Simulation summary

tetragonal CuMnYAs2 (space group I-4m2, tetragonal)
functional: r2SCAN meta-GGA
remark: not the ground state; doubtful: it relaxed to a cell whose proportions differ from the given one's by over 8%
volume: 18.5 Å^3/atom

trigonal W3Si5C8 (space group P3m1, trigonal)
functional: HSE06 hybrid DFT
density of states N(E) averaged over approximately E_F ± 0.4 eV: 0.224 states/eV per atom

S8O (space group Pca21), at 2 GPa
functional: rev-vdW-DF2
volume: 20.4 Å^3/atom
experiment: S8O (Pca21) at ambient pressure: volume 23.66 Å³/atom (diffraction)

rhombohedral InNa3Cl6 (space group R-3, rhombohedral)
functional: DFT-LDA
calculated band gap: 3.70 eV

AuCN (space group P6mm)
functional: rev-vdW-DF2
volume: 16.7 Å^3/atom

trigonal Sn4CuCoNi2 (space group P-3m1, trigonal)
functional: MACE-MPA-0 (machine-learned potential)
C44: 59.10 GPa
Poisson's ratio ν_H in the Hill approximation: 0.327
longitudinal wave velocity of the polycrystalline aggregate: 4.298 km s⁻¹
polycrystalline transverse sound velocity: 2.178 km s⁻¹
Θ_D (elastic): 278.2 K

tetragonal InZn2Gd2 (space group P4/mbm, tetragonal)
functional: r2SCAN meta-GGA
K_0: 66 GPa

monoclinic Mn2Pb2STe3 (space group C2/m, monoclinic), on the lattice of Pb2Cd2STe3
functional: DFT-LDA
max. atomic spin moment m_s: 4.548 μB

RbMnSb (space group P4/nmm)
functional: vdW-DF2
calculated band gap: 0.50 eV

orthorhombic GaMnNO (space group Pca21, orthorhombic)
functional: AM05
remark: not the ground state
max. atomic spin moment m_s: 4.270 μB
median energy of optical transitions: 5.712 eV

rhombohedral Zn3S2Se (space group R3m, rhombohedral)
functional: rev-vdW-DF2
electron effective mass: 0.14 m0

orthorhombic HfSrBaS4 (space group Cmmm, orthorhombic), +0.5% biaxial strain in the (001) plane
functional: DFT (PBEsol)
remark: doubtful
electron effective mass: 0.23 m0